When Zr$_5$CuSn$_3$ (P6$_3$/mcm) (uniaxial [11$\bar{2}$0] strain of -3%) is calculated with GGA-PBEsol, the lattice constant c is 5.841 Å, the volumetric mass density is 8.018 g/cm3, the avg. NN distance r$_{NN}$ is 2.784 Å, the minimum first-shell distance around Sn is 2.852 Å, the longest Sn–X distance (X = first-shell neighbor) is 3.100 Å and the mean transverse normal strain is 0.803 %. Experiment gives unstrained Zr5CuSn3 (P63/mcm) a = 8.6, c = 5.868 Å (X-ray diffraction).
When a 2D sheet of molybdenum disulfide (MoS$_2$) (+3% in-plane biaxial strain) is calculated with LDA, the wavenumber of the lowest-lying optical phonon at the Brillouin zone centre (negative if imaginary) is 280.2 cm^-1.
When a 2D sheet of ordered W$_{0.5}$Mo$_{0.5}$O$_3$ (+3% in-plane biaxial strain) is calculated with GGA-PBE, the avg. NN distance r$_{NN}$ is 1.824 Å, the z$_{max}$ − z$_{min}$ of the atomic positions is 6.282 Å, the minimum first-shell distance around W is 1.689 Å and the longest W–X distance (X = first-shell neighbor) is 1.982 Å.
When W3ZrO8 (P2/m) is calculated with r²SCAN, the density of states within about 0.4 eV of the Fermi energy is 0.370 states/eV per atom.
We ran GGA-PBEsol on Heusler TiFe$_2$Sn (biaxially strained by -0.5% in the (001) plane) and found that its cell volume per atom is 13.2 A^3/atom. Experimentally, unstrained TiFe2Sn (Fm-3m) has a volume of 13.96 Å³/atom (diffraction).
We ran rev-vdW-DF2 on hafnium oxide (HfO$_2$) (Pca2$_1$) and found that its hole effective mass (harmonic mean over directions) is 1.836 mₑ.
When Au3AgSn4 (Pmma) is calculated with GGA-PBEsol, the volumetric mass density is 10.82 g/cm3, the avg. NN distance r$_{NN}$ is 2.812 Å, the lattice constant a is 5.531 Å, the cell parameter along the b axis is 4.290 Å, the lattice constant c is 15.18 Å and the average Ag-site bond length (8 nearest neighbors) is 2.840 Å.
We ran GGA-PBEsol on bcc Fe (Im-3m) (-2.4% uniaxial strain along [001]) and found that its cell volume per atom is 10.7 A^3/atom. When unstrained Fe (Im-3m) is measured, the volume is 11.78 Å³/atom (298 K, diffraction).
When cubic SRO (Pm$\bar{3}$m) is calculated with GGA-PBE, the density of states within about 0.2 eV of the Fermi energy is 0.507 states/eV per atom, the spin polarisation of the electronic states near the Fermi level is 3.17 % and the largest local magnetic moment (spin contribution) is 0.979 μ_B. In experiments on SrRuO3 (perovskite, Pnma), the ordered moment is 1.4 μB (for Ru, neutron diffraction).
We ran SevenNet-0 (machine-learned potential) on FeCoF$_4$ (Cmmm) (remark: without LO-TO splitting) and found that its highest-frequency Γ mode without LO–TO splitting is 454 cm^-1.
When a sheet of HfTaSe2Te2 is calculated with GGA-PBE, the density of states within about 0.2 eV of the Fermi energy is 0.454 states/eV per atom.
When PdSn4 (Ccce) (-0.5% uniaxial strain along [001]) is calculated with SevenNet-l3i5 (machine-learned potential), the cell volume per atom is 24.8 A^3/atom. Measurements on unstrained PdSn4 (Ccce) find a volume of 23.55 Å³/atom (diffraction).
When AgCrSeTe (R3m) (biaxially strained by +3% in the (0001) plane) is calculated with optB88-vdW, the cell volume per atom is 28.2 A^3/atom.
We ran HSE06@PBE on ordered In$_{0.25}$Al$_{0.75}$P$_{0.5}$As$_{0.5}$ (Pmm2) (at 0.5 GPa) and found that its calculated band gap is 1.78 eV.
We ran LDA on beta-lanthanum and found that its calculated band gap is 0.00 eV. Experimentally, La (Fm-3m) has a band gap of 0 eV (a metal, no gap).
We ran RPBE on LaPd$_3$ (Pm$\bar{3}$m) (lattice fixed to that of ScPd$_3$) and found that its density of states within about 0.2 eV of the Fermi energy is 0.211 states/eV per atom and its average Fermi velocity is 8.128 10⁵ m/s.
When MgZn$_6$O$_7$ (Imm2) is calculated with LDA, the average electron effective mass is 0.19 mₑ.
When ordered In$_{0.4}$Ga$_{0.2}$Al$_{0.4}$N (R3m) is calculated with GGA-PBE, the formation energy per atom is -0.51 eV per atom.
We ran GGA-PBEsol on YNiAl (P$\bar{6}$2m) and found that its formation energy per atom is -0.61 eV per atom.
We ran PBE0@PBE on W2SeTe3 (P-6m2) and found that its calculated lowest direct band-gap energy E$_{dir}$ is 1.639 eV.
We ran MACE-MPA-0 (machine-learned potential) on rhombohedral Al2YLuO6 (R32) (remark: without LO-TO splitting) and found that its highest-frequency Γ mode without LO–TO splitting is 754 cm^-1.
When MgGa$_2$N$_2$F$_2$ (F$\bar{4}$3m) is calculated with GGA-PBE, the formation energy per atom is -1.13 eV per atom.
We ran LDA on wurtzite CdTe (P63mc) (started as wurtzite) and found that its calculated band gap is 0.44 eV. As measured, CdTe (P63mc) has a band gap of 1.47 eV (film, UV-Vis absorption).
When ordered TlCl$_{0.5}$Br$_{0.5}$ (Fd$\bar{3}$m) is calculated with GGA-PBE (remark: doubtful: it includes the strain energy of another functional's geometry), the total-energy difference E − E(ordered R$\bar{3}$m) is 0.204 meV atom⁻¹.
We ran LDA on 1T-hafnium disulfide (remark: without LO-TO splitting) and found that its highest-frequency Γ mode without LO–TO splitting is 336 cm^-1. Experiment gives HfS2 (P-3m1) a highest zone-centre phonon of 336 cm⁻¹ (single crystal, Raman scattering).
When yttrium scandate (YScO$_3$) (P3m1) is calculated with r²SCAN, the lattice constant a is 3.530 Å, the lattice constant c is 5.727 Å, the volumetric mass density is 4.886 g/cm3 and the avg. NN distance r$_{NN}$ is 2.167 Å. As measured, YScO3 (perovskite, Pnma) has a density of 4.931 g/cm³ (from unit-cell volume).
We ran GGA-PBEsol on MoTiNa2O6 (R3) (-3% biaxial strain in the (0001) plane) and found that its out-of-plane strain ε$_⊥$ for the (0001) orientation is 2.217 %.
When ordered PbHf$_{0.5}$Ti$_{0.5}$O$_3$ (I4/m) (biaxially strained by -0.8% in the (001) plane) is calculated with PET-MAD-S 1.6+D3(BJ) (machine-learned potential), the cell volume per atom is 12.8 A^3/atom.
We ran GGA-PBE on K$_3$Re$_2$OBr$_{10}$ (I4/mmm) (uniaxial [001] strain of -3%) (remark: doubtful: the average over energy may be far from the value at the Fermi level itself, and can even change the other way) and found that its density of states within about 0.4 eV of the Fermi energy is 0.330 states/eV per atom and its spin polarisation of the electronic states near the Fermi level is -40.48 %.
When ZrSi$_6$C$_4$Ge$_3$ (R3m) is calculated with AM05, the formation energy per atom is 0.09 eV per atom.
When L12 ScPt$_3$ is calculated with optB88-vdW, the B$_0$ is 202 GPa.
When V2Se5 (I4/mmm) (at 4 GPa) is calculated with revPBE, the calculated band gap is 0.00 eV.